According to DFT-r2SCAN, Cd2MgSb2 in P-3m1 has a calculated band gap of 0.00 eV.
At the DFT-HSE06 level, CsNa2Bi in Pmmn shows a calculated band gap of 0.39 eV.
At the WC level, Cs2SeCl4Br2 in I4/mmm shows an energy of formation of -1.36 eV/atom.
At the MACE-MPA-0 (machine-learned potential) level, HfSiCSn in P3m1 (remark: doubtful: the cell is unstable against strain in DFT) shows an elastic constant C11 of 112.5 GPa, an elastic constant C12 of 70.65 GPa, an elastic constant C13 of 55.79 GPa, an elastic constant C33 of 238.0 GPa and an elastic constant C44 of -61.01 GPa.
According to PBEsol+DMFT, CaNiN in P42/mmc has a largest lasting moment of a d shell in the paramagnet of 0.182 μB, a largest instantaneous moment of a d shell of 1.029 μB and a mass enhancement of the quasiparticles of 1.555.
At the SevenNet-l3i5 (machine-learned potential) level, Sb6GaP4As3 in R3m (in the In6GaP4As3 lattice) (remark: without LO-TO splitting) shows a top optical phonon of 270 cm-1.
According to PET-MAD-S 1.6 (machine-learned potential), Al2In2PAs3 in P3m1 ((10-10) plane strained biaxially by -1.2%) has an energy relative to the unstrained cell of 2.642 meV/atom and a mean in-plane stress, positive in tension of -1.488 GPa.
According to DFT (LDA), Na6K3As2P in Immm ((010) plane strained biaxially by -3%) has a calculated band gap of 0.56 eV.
According to DFT-r2SCAN, Sc2Te in P4/nmm (remark: doubtful: it relaxed to a cell whose proportions differ from the given one's by over 8%) has a density of states within about 0.2 eV of the Fermi level of 0.798 states/eV per atom, a shear modulus (Hill average) of 26.58 GPa, a Young's modulus (Hill average) of 62.73 GPa, an elastic constant C11 of 103.3 GPa, an elastic constant C12 of 42.85 GPa and an elastic constant C13 of 19.24 GPa.
According to DFT (LDA), Ba2LaNbO6 in I4/m has a calculated smallest direct gap of 3.232 eV.
At the vdW-DF-cx level, Zn5MgO6 in P-3m1 (at 6 GPa) shows a volume of 9.4 Å³/atom.
According to rev-vdW-DF2, Al2Mg6N in Fm-3m has a density of states within about 0.2 eV of the Fermi level of 0.445 states/eV per atom.
According to DFT-r2SCAN, YCdCu in I4mm has a phonon-limited resistivity at 300 K of 31.2 μΩ cm.
According to DFT-HSE06, Cd3Ga3Sb3Se2S in Cm has a density of 5.370 g/cm³, a mean distance to the nearest neighbour of 2.523 Å, a lattice constant a of 7.470 Å, a lattice constant b of 12.94 Å, a lattice constant c of 7.475 Å and a β of the conventional cell of 109.4 °.
According to SCAN, AlCuNiTi in F-43m (at 4 GPa) has a volume of 12.5 Å³/atom.
At the GW (G0W0@r2SCAN) level, Pb2STe in R-3m shows a calculated band gap of 0.99 eV.
At the SG4 level, In4AuPdSc6 in I4/mmm shows a density of states within about 0.4 eV of the Fermi level of 0.792 states/eV per atom.
According to DFT-r2SCAN, Ga2In2AlAs5 in Cm has an energy of formation of -0.45 eV/atom.
According to DFT-PBEsol, vanadium monoselenide in P6_3/mmc ((0001) plane strained biaxially by -0.8%) (remark: not the ground state) has a calculated band gap of 0.00 eV.
According to DFT-r2SCAN, ZnBeTe2 in I-42d has an energy of formation of -0.51 eV/atom.
At the GFN1-xTB (tight binding) level, Si5C in Imm2 (at 4.5 GPa) shows a volume of 17.1 Å³/atom.
According to r2SCAN+rVV10, NiCuMoTi3 in I4/mmm ((110) plane strained biaxially by -1%) has a calculated band gap of 0.00 eV.
According to DFT-r2SCAN, AgAuCl6 in R-3 has a lowest optical phonon at the zone centre (negative if imaginary) of 71.88 cm⁻¹.
At the CHGNet 0.3.0 (machine-learned potential) level, CaF2-type cobalt disilicide (-3% axial strain in the [111] direction) shows an energy relative to the unstrained cell of 3.015 meV/atom and a uniaxial stress, positive in tension of -2.992 GPa.
According to DFT-PBEsol, Cu2ScY in Fm-3m has a volume of 18.3 Å³/atom.
According to DFT (LDA), AuRb2Br in R-3m has a volume of 37.4 Å³/atom.
At the DFT-HSE06 level, KRbTiF4Cl2 in Cm shows a volume of 21.5 Å³/atom.
At the DFT-PBEsol level, BePbSn2Te4 in P2/m shows a lowest optical phonon at the zone centre (negative if imaginary) of -194.3 cm⁻¹.
According to DFT-r2SCAN, tin dioxide in Pnma has a lowest optical phonon at the zone centre (negative if imaginary) of 89.26 cm⁻¹.
According to GLLB-SC, Tl2ZrF6 in P-3m1 (at 2.5 GPa) has a calculated smallest direct gap of 7.924 eV.
At the DFT-r2SCAN level, hafnium nitride in P6_3/mmc shows a volume of 11.6 Å³/atom. Experimentally, HfN (Fm-3m) has a volume of 11.53 Å³/atom (diffraction).
At the DFT-r2SCAN level, rutile WO2 in P42/mnm (+0.5% biaxial strain in the (100) plane) shows a volume of 11.0 Å³/atom. In the lab, unstrained WO2 (P21/c) shows a volume of 11.09 Å³/atom (diffraction).